Calculated properties

At the PBEsol level, GaAlNSb (P3m1, trigonal) shows a N(E) within ~0.2 eV of E_F of 0.263 states/eV per atom.
According to PBEsol, Mg2Zn3O5 (R3m, rhombohedral) ((0001) biaxial strain, ε = +2.4%) has a mean atomic volume of 12.2 Å³/atom.
According to HSEsol, WMoSTe3 (P3m1) has a calculated band gap E_g of 0.86 eV.
According to LDA, Ca5ZnO6 (P-3m1, trigonal) has a lowest zone-centre optic mode frequency (negative when imaginary) of 71.20 cm⁻¹, an orientationally averaged electronic relative permittivity ε_r,∞ of 4.093, a directionally averaged long-wavelength refractive index of 2.023 and a linear birefringence (e-ray index minus o-ray index) of -0.025.
At the HSE06 level, AlB3P4 (Pmm2) shows a calculated band gap E_g of 0.60 eV.
At the PBEsol level, LuAuSn (P6_3mc, hexagonal) shows a mean atomic volume of 22.0 Å³/atom. Measurements on LuAuSn (F-43m) find a volume of 23.58 Å³/atom (diffraction).
At the PBE+D3(BJ) level, TaWSe4 (P-6m2, hexagonal) ((0001) biaxial strain, ε = +1.5%) shows a mean atomic volume of 20.9 Å³/atom.
According to PBE, RbCs4F3Br2 (P4/mmm, tetragonal) has a hole effective mass m_h* harmonically averaged over directions of 1.484 mₑ.
At the PBEsol level, O3-KCrS2 ((0001) biaxial strain, ε = -1.2%) shows a largest on-site spin moment of 2.725 μ_B, a strain energy of 2.706 meV per atom and an average in-plane stress (σ_xx + σ_yy)/2 (tensile > 0) of -1.646 GPa. When unstrained KCrS2 (R-3m) is measured, the ordered moment is 3.04 μB (for Cr, by neutron scattering).
At the MACE-MPA-0 (machine-learned potential) level, Li2SeO4 (Cmcm) shows a lowest zone-centre optic mode frequency (negative when imaginary) of 84.53 cm⁻¹.
According to PBEsol, AuCuSn2 (P-3m1, trigonal) has a mean atomic volume of 20.6 Å³/atom.
According to PBE, TiSiO4 (F-43m, cubic) has a calculated band gap E_g of 4.08 eV.